Simulation summary

Crystal, Symmetry, Case, Functional, Remark, Result, experimental value
MoP2, Cmc21, -, rSCAN, -, average DOS within approximately ±0.2 eV of the Fermi level 0.160 states/eV per atom, -
Th2Al, #140, -, r²SCAN+SOC, -, average DOS within approximately ±0.2 eV of the Fermi level 0.906 states/eV per atom, -
IrPtSi2, #31, +4.5% shear strain between [010] and [100], GGA-PBE, -, average DOS within approximately ±0.2 eV of the Fermi level 0.130 states/eV per atom, -
MnPd2Sb, #225, on the lattice of MnCo2Sb, GGA-PBE, -, "average DOS within approximately ±0.2 eV of the Fermi level 0.431 states/eV per atom; average Fermi velocity 5.795 10⁵ m/s; spin polarization near EF -14.68 %; max. atomic spin moment ms 3.559 Bohr magnetons; Drude ħω_p (rms average over x, y and z) 6.126 eV; ρ0λ averaged over transport directions 10.05 10⁻¹⁶ Ω m²", -
hexagonal close-packed aluminum, -, +4.5% shear strain between [1-100] and [11-20], DFT-LDA, doubtful: the differences between the cells may be largely numerical noise or rounding, average DOS within approximately ±0.2 eV of the Fermi level 0.418 states/eV per atom; average Fermi velocity 14.83 10⁵ m/s, -
IrPt2, #71, -, LDA (VWN), -, average DOS within approximately ±0.2 eV of the Fermi level 1.731 states/eV per atom; average Fermi velocity 3.574 10⁵ m/s, -
HgPSe2, #166, at 1.5 GPa, PBE+D3, -, average DOS within approximately ±0.2 eV of the Fermi level 0.479 states/eV per atom; average Fermi velocity 7.007 10⁵ m/s, -
NbNF, #31, -, GGA-PBEsol, -, average DOS within approximately ±0.2 eV of the Fermi level 0.383 states/eV per atom, -
In4N3P, #156, -, GGA-PBEsol, -, average DOS within approximately ±0.2 eV of the Fermi level 0.100 states/eV per atom, -
FeNiB2, #38, -, r2SCAN meta-GGA, -, average DOS within approximately ±0.2 eV of the Fermi level 0.264 states/eV per atom; average Fermi velocity 4.656 10⁵ m/s; spin polarization near EF 17.84 %; max. atomic spin moment ms 1.526 Bohr magnetons, -
NbWSe4, -, "sheet, +0.5% biaxial strain in its plane", r2SCAN meta-GGA, -, average DOS within approximately ±0.2 eV of the Fermi level 0.499 states/eV per atom, -
CsCoCl3, P63/mmc, -, GGA-PBE, -, average DOS within approximately ±0.2 eV of the Fermi level 0.770 states/eV per atom; spin polarization near EF -99.91 %; max. atomic spin moment ms 2.479 Bohr magnetons, "ordered moment 3.11 μB (single crystal, for Co, neutron diffraction)"
Ba2FeCoO6, #225, -, DFT-LDA, -, average DOS within approximately ±0.2 eV of the Fermi level 0.478 states/eV per atom; spin polarization near EF -58.93 %; max. atomic spin moment ms 2.550 Bohr magnetons, -
NaYBi, #139, -, rSCAN, -, average DOS within approximately ±0.2 eV of the Fermi level 0.423 states/eV per atom, -
CdPbS2, P4/mmm, at 4 GPa, GGA-PBEsol, -, average DOS within approximately ±0.2 eV of the Fermi level 0.139 states/eV per atom, -
HfZrN2, P4/mmm, at 9 GPa, RPBE, -, average DOS within approximately ±0.2 eV of the Fermi level 0.314 states/eV per atom; average Fermi velocity 9.931 10⁵ m/s, -
La2Au2GeIn, #156, +3% uniaxial strain along [1-100], GGA-PBEsol, -, average DOS within approximately ±0.2 eV of the Fermi level 0.697 states/eV per atom; ΔE vs. the undeformed cell 3.365 meV atom⁻¹; uniaxial stress σ (positive in tension) 1.561 GPa, -
TiZrS2Se2, -, sheet, GGA-PBEsol, doubtful, average DOS within approximately ±0.2 eV of the Fermi level 0.124 states/eV per atom, -
HgAg3, #221, -, r²SCAN+rVV10, -, average DOS within approximately ±0.2 eV of the Fermi level 0.261 states/eV per atom; average Fermi velocity 12.61 10⁵ m/s, -
TaCrN2, #44, -, SCAN, -, average DOS within approximately ±0.2 eV of the Fermi level 0.507 states/eV per atom; average Fermi velocity 2.797 10⁵ m/s, -
PbZnSTe, P4/mmm, at 1 GPa, WC, -, average DOS within approximately ±0.2 eV of the Fermi level 0.360 states/eV per atom; average Fermi velocity 5.460 10⁵ m/s, -
1T-platinum diselenide, -, +2% biaxial strain in the (0001) plane, PBE+D3(BJ), -, average DOS within approximately ±0.2 eV of the Fermi level 0.247 states/eV per atom; ΔE vs. the undeformed cell 9.334 meV atom⁻¹; direction-averaged in-plane stress σip (positive for tension) 3.760 GPa, -
Pt2Al3, #164, -, GGA-PBE, -, "average DOS within approximately ±0.2 eV of the Fermi level 0.176 states/eV per atom; Drude ħω_p (rms average over x, y and z) 5.381 eV; ħω_p,ab 5.868 eV; ħω_p,c 4.245 eV; ρ0λ averaged over transport directions 17.34 10⁻¹⁶ Ω m²; ρλ perpendicular to the c-axis 14.59 10⁻¹⁶ Ω m²", -
VNi3N, #221, -, revPBE, -, average DOS within approximately ±0.2 eV of the Fermi level 1.101 states/eV per atom; spin polarization near EF 16.92 %; max. atomic spin moment ms 2.139 Bohr magnetons, -